First-principles data

## LiAlO2 [I41/amd]
DFT (PBE) results
cell volume per atom: 8.1 Å³ per atom
measured: LiAlO2 (P41212): volume = 10.52 Å³/atom (diffraction)

## LaZrSb [I4/mmm]
DFT (r2SCAN) results
incompressibility: 72 GPa

## zinc tin nitride [Pm]
DFT (r2SCAN) results
ΔH_f: -0.08 eV/atom

## VCrGaLiO7 [P1]
r2SCAN+U results
remark: the magnetic order is undecided
net magnetic moment μ: 0.09 μB/atom

## ScNa2SbS4 [P2/m]
DFT (r2SCAN) results
net magnetic moment μ: 0.00 μB/atom

## Li2ZnMnF6 [R-3]
r2SCAN+U results
ρ: 3.70 g cm⁻³
ΔE vs. competing phases: 22 meV/atom

## cesium iron zinc arsenide CsFeZnAs2 [Pmma]
DFT (r2SCAN) results
largest atomic magnetic moment: 2.96 Bohr magnetons
saturation magnetic polarisation J_s: 0.00 T
magnitude of the spin polarisation P at the Fermi energy: 0.0 %
ferromagnetic stabilization energy relative to the lowest competing magnetic order: -328 meV per magnetic atom

## iron chloride Fe3Cl8 [P2/m]
r2SCAN+rVV10 results
largest atomic magnetic moment: 3.76 Bohr magnetons
saturation magnetic polarisation J_s: 0.00 T
magnitude of the spin polarisation P at the Fermi energy: 0.0 %
ferromagnetic stabilization energy relative to the lowest competing magnetic order: -4 meV per magnetic atom

## ZnS [I-43d]
DFT (r2SCAN) results
net magnetic moment μ: 0.00 μB/atom

## double perovskite NbScBa2O6
DFT (r2SCAN) results
cell volume per atom: 14.0 Å³ per atom

## HgP2 [P-3m1]
r2SCAN+D4 results
net magnetic moment μ: 0.00 μB/atom

## thallium antimony ditelluride [P-3m1]
r2SCAN+rVV10 results
net magnetic moment μ: 0.00 μB/atom